With hybrid DFT (HSE06), we obtain for LiScGeO4 (space group Pnma) a computed band gap of 6.00 eV.

Calculations on MgZr2O5 (space group Cmcm) with G0W0 with spin-orbit coupling yield a computed band gap of 6.89 eV.

Calculations on ZnInSbTe (space group R3m) with hybrid DFT (HSE06) yield a computed band gap of 1.02 eV.

Calculations on Mg2GaPN4 (space group Pmn21) with DFT (r2SCAN) yield a computed band gap of 3.12 eV.

With r2SCAN+rVV10, we obtain for Mn3FeS6 (space group R-3) a computed band gap of 0.00 eV.

Calculations on Ho2InSe (space group P4/nmm) with hybrid DFT (HSE06) (remark: 4f levels left out) yield a computed band gap of 0.00 eV.

Calculations on Cu11Mn13O32 (space group R32) with r2SCAN+U yield a computed band gap of 0.48 eV.

With rev-vdW-DF2, we obtain for Sn3GeO8 (space group Immm) a computed band gap of 0.81 eV.

With DFT (r2SCAN), we obtain for Ca2Sc2O5 (space group C2/m) a computed band gap of 3.89 eV.

With DD-r2SCANH with spin-orbit coupling, we obtain for NaSb(PO4)2 (space group R-3) a computed band gap of 7.01 eV.

With BEEF-vdW, we obtain for cobalt monoboride (CoB) (space group Pnma) a computed band gap of 0.00 eV. Measurements on it find a band gap of 0 eV (a metal, no gap).

Calculations on K2Sn2Se5 (space group C2/c) with DFT (r2SCAN) yield a computed band gap of 1.27 eV.

Calculations on GdICl2 (space group C2/m) with hybrid DFT (HSE06) yield a computed band gap of 4.35 eV.

With r2SCAN+rVV10, we obtain for Y3ReC3 (space group Cmcm) a computed band gap of 0.00 eV.

Calculations on Ba3Ti3O6(BO3)2 (space group P-62m) with hybrid DFT (HSE06) yield a computed band gap of 3.76 eV.

Calculations on Cu3POSe3 (space group Cm) with hybrid DFT (HSE06) yield a computed band gap of 1.27 eV.

With DFT (r2SCAN), we obtain for RhSnTe (space group Pbca) a computed band gap of 0.09 eV.

Calculations on Ag2MgTe2 (space group P-3m1) with hybrid DFT (HSE06) yield a computed band gap of 1.31 eV.

With hybrid DFT (HSE06), we obtain for CuCdAlS3 (space group C2221) a computed band gap of 2.42 eV.

Calculations on Sc2GeO5 (space group C2/c) with hybrid DFT (HSE06) yield a computed band gap of 6.18 eV.

Calculations on Mg6Ge2Si (space group Immm) with hybrid DFT (HSE06) yield a computed band gap of 0.51 eV.

Calculations on bismuth tetroxide (BiO2) (space group C2/c) with HSE06+D3 yield a computed band gap of 2.58 eV. In experiments on it, the optical gap is 2.0 eV (at an unstated temperature).

With hybrid DFT (HSE06), we obtain for TmAgTe2 (space group P-421m) (remark: 4f levels left out) a computed band gap of 1.42 eV.

Calculations on Cs2GeSe4 (space group C2/m) with hybrid DFT (HSE06) yield a computed band gap of 2.58 eV.